tetragonal Tl3SbBr6 (space group P4_2/m)
functional: r²SCAN shifted to the HSE06 gap + SOC
refractive index n (λ → ∞): 2.43
optical permittivity ε_opt: 5.92
refractive index at 589 nm: 2.70
long-wavelength birefringence: 0.061
birefringence Δn at 589 nm: 0.074
direct absorption edge (α = 1 μm⁻¹): 2.49 eV

orthorhombic CsCuS (space group Pnma)
functional: r²SCAN+rVV10 shifted to the HSE06 gap
refractive index n (λ → ∞): 2.01
optical permittivity ε_opt: 4.05
refractive index at 589 nm: 2.17
long-wavelength birefringence: 0.331
birefringence Δn at 589 nm: 0.570
direct absorption edge (α = 1 μm⁻¹): 2.54 eV

chursinite (Hg3AsO4)
functional: r²SCAN shifted to the HSE06 gap
refractive index n (λ → ∞): 2.29
optical permittivity ε_opt: 5.23
refractive index at 589 nm: 2.45
long-wavelength birefringence: 0.145
birefringence Δn at 589 nm: 0.196
direct absorption edge (α = 1 μm⁻¹): 2.72 eV

Pb2ZrTiO6 (space group I4mm)
functional: r²SCAN shifted to the HSE06 gap
refractive index n (λ → ∞): 2.37
optical permittivity ε_opt: 5.62
refractive index at 589 nm: 2.46
long-wavelength birefringence: 0.002
birefringence Δn at 589 nm: 0.005
reciprocal dispersive power: 22
measured: PbZr0.5Ti0.5O3 (alloy, P4mm): refractive index = 2.54 (film, ellipsometry at 633 nm); PbZr0.5Ti0.5O3 (perovskite, P4mm): electronic permittivity = 5.64 (film, spectroscopic ellipsometry)

orthorhombic AcPuO5 (space group Immm)
functional: r²SCAN shifted to the HSE06 gap
refractive index n (λ → ∞): 2.14
optical permittivity ε_opt: 4.60
refractive index at 589 nm: 2.26
long-wavelength birefringence: 0.060
birefringence Δn at 589 nm: 0.143
reciprocal dispersive power: 11

NaBi2FeO6 (space group R3)
functional: r²SCAN+U shifted to the HSE06 gap
refractive index n (λ → ∞): 2.40
optical permittivity ε_opt: 5.78
refractive index at 589 nm: 2.70
long-wavelength birefringence: 0.016
birefringence Δn at 589 nm: 0.195
direct absorption edge (α = 1 μm⁻¹): 1.76 eV

tetragonal CaLaFeO4 (space group I4mm)
functional: r²SCAN+U shifted to the HSE06 gap
refractive index n (λ → ∞): 2.10
optical permittivity ε_opt: 4.40
refractive index at 589 nm: 2.16
long-wavelength birefringence: 0.001
birefringence Δn at 589 nm: 0.010
reciprocal dispersive power: 23

monoclinic ordered ZrTe0.5Se1.5 (space group C2/m)
functional: r²SCAN+rVV10 shifted to the HSE06 gap
refractive index n (λ → ∞): 3.62
optical permittivity ε_opt: 13.1
refractive index at 589 nm: 3.37
long-wavelength birefringence: 0.909
birefringence Δn at 589 nm: 0.630
direct absorption edge (α = 1 μm⁻¹): 0.92 eV